Computed values

## (01$\bar{1}$2) rhombohedral HgTi$_{11}$B$_{24}$ surface (R$\bar{3}$m)
r2SCAN results
work function: 3.99 eV

## cubic ordered Ba$_{0.75}$Sr$_{0.25}$O (Pm$\bar{3}$m), temperature: 300
PET-MAD, anharmonic (SCPH), on a structure that the potential relaxed and DFT didn't results
anharmonicity σ, without zero-point motion, at 300 K by SCPH in a learned potential: 0.36

## BaRu2Sb2 (I4/mmm), neutral Ru vacancy
r2SCAN results
change of the net moment by a vacancy: 0.00 μB

## tetragonal ZnCuAgSiTe$_{4}$ (I$\bar{4}$), neutral missing Zn atom, Zn-rich
r2SCAN+rVV10 results
defect formation energy: 1.31 eV

## Ni2B (I4/mcm), (112) surface, no spin
r2SCAN results
surface energy: 2.51 J/m²

## orthorhombic SnMnCaO$_{4}$ (Pmc2$_{1}$), neutral missing O atom
r2SCAN+U results
change of the net moment by a vacancy: 0.00 μB

## cubic Bi$_{3}$Sr$_{4}$ (I$\bar{4}$3d)
HSE06 results
calculated band gap: 0.00 eV

## monoclinic Bi$_{2}$SbTe$_{2}$ (C2/m)
r2SCAN+D4 results
net moment: 0.00 μB per atom

## orthorhombic ordered Sc$_{0.5}$Al$_{0.5}$N (Pna2$_{1}$)
HSE06 results
calculated band gap: 4.30 eV

## (100) antiperovskite SnSr$_{3}$O surface (Pm$\bar{3}$m)
r2SCAN+rVV10 results
surface energy: 0.98 J/m²

## xenotime-type ScAsO$_{4}$, start: r²SCAN
G0W0 from r2SCAN results
least direct gap by G0W0 from r2SCAN: 6.98 eV
excess of the least direct gap over the band gap by G0W0 from r2SCAN: 0.00 eV

## (100) pyrite-type MgTe$_{2}$ surface
band alignment in G0W0 (on r2SCAN's bands) results
ionisation energy by G0W0: 6.12 eV
electron affinity by G0W0 at the most stable face: 3.98 eV

## triclinic MnAg$_{16}$Ge$_{7}$O$_{24}$ (P1)
HSE06 results
remark: the magnetic order is undecided
net moment: 0.06 μB per atom

## Fe4CoAl2 (R-3m)
r2SCAN results
energy of formation: -0.20 eV per atom

## monoclinic Sc$_{3}$YO$_{6}$ (P2$_{1}$/m), Sc-site vanadium
r2SCAN, against HSE06's band edges results
defect's donor level, below the conduction-band bottom: 1.81 eV
defect's acceptor level, above the valence-band top: 3.61 eV
defect's deepest level, from the nearer band edge: 1.81 eV

## trigonal InRbSb (P$\bar{3}$m1)
r2SCAN+rVV10 results
density: 3.98 g/cm³
energy above competing phases: 187 meV/atom
cohesive energy: 2.41 eV/atom
states at Fermi level: 0.10 per eV per atom

## tetragonal AlNb$_{2}$ (P4$_{2}$/mnm)
r2SCAN+rVV10 results
net moment: 0.00 μB per atom

## tetragonal Mg$_{4}$RbAs$_{2}$P (P4/mmm)
evGW0 from r2SCAN results
least direct gap by evGW0: 2.57 eV

## tetragonal In$_{2}$TeSe$_{2}$ (I4$_{1}$md), carriers: electrons
HSE06 results
least vertical distance from the electrons' band to the next, near its edge, in HSE06, up to 5 eV: 0.49 eV

## orthorhombic AlRh$_{2}$Er$_{2}$ (Immm)
r2SCAN results
shear modulus: 38 GPa
Young's modulus: 102 GPa

## monoclinic TiFeO$_{3}$ (Cc)
r2SCAN+U results
volume: 10.5 Å³ per atom
expt.: TiFeO3 (R-3): volume = 10.53 Å³/atom (diffraction)

## rhombohedral IrRu$_{2}$Ba$_{3}$O$_{9}$ (R$\bar{3}$m)
r2SCAN results
largest atomic moment: 1.08 μB
magnetisation: 0.00 T
size of the spin polarisation at Fermi level: 0.00 %
lead of parallel spins over the best other order: -39 meV per magnetic atom

## triclinic Mo$_{6}$ScLa$_{35}$O$_{72}$ (P1)
HSE06 results
calculated band gap with spin-orbit coupling: 3.67 eV

## rock-salt ScN, ISPIN = 1
r2SCAN results
energy of formation: -2.18 eV per atom
expt.: ScN (Fm-3m): formation enthalpy = -285 kJ/mol (298 K)

## (101) tetragonal Bi$_{2}$SnZn surface (I$\bar{4}$2d)
r2SCAN results
remark: on the first side of (101), C next to Sn, H to Bi and Sn
barrier to splitting adsorbed CH4 in r2SCAN: 2.04 eV
barrier to splitting gaseous CH4 in r2SCAN: 1.955 eV
energy of CH4's fragments side by side in r2SCAN: 1.27 eV
transition-state energy for splitting CH4 in r2SCAN: 1.96 eV

## tetragonal Bi$_{2}$Au$_{2}$Cs (I4/mmm)
r2SCAN+rVV10 results
volume: 30.6 Å³ per atom

## (110) cubic GaCo$_{2}$Ge surface (Fm$\bar{3}$m)
r2SCAN results
work function: 4.62 eV

## (105) tetragonal Mn$_{2}$YSi$_{2}$ surface (I4/mmm)
r2SCAN results
surface energy: 1.76 J/m²

## (130) orthorhombic ZnHf$_{3}$N surface (Cmcm)
r2SCAN results
surface energy: 1.97 J/m²

## UOs2Si2 (I4/mmm)
r2SCAN results
largest atomic moment: 2.14 μB
magnetisation: 0.00 T
size of the spin polarisation at Fermi level: 0.00 %
lead of parallel spins over the best other order: -5 meV per magnetic atom

## tetragonal Cu$_{2}$CaBa$_{2}$Tl$_{2}$O$_{8}$ (I4/mmm)
r2SCAN results
bulk modulus: 90 GPa
expt.: bulk modulus = 120 GPa (adiabatic)

## tetragonal Ir$_{2}$Er$_{3}$Li (P4/mmm)
PBEsol results
mean surface energy of the equilibrium shape: 0.94 J/m²
share of the equilibrium shape on its main form of face: 39 %
flatness of the equilibrium shape: 1.73
elongation of the equilibrium shape: 1
sphericity of the equilibrium shape: 0.89
formation energy of a 5 nm particle: -0.421 eV per atom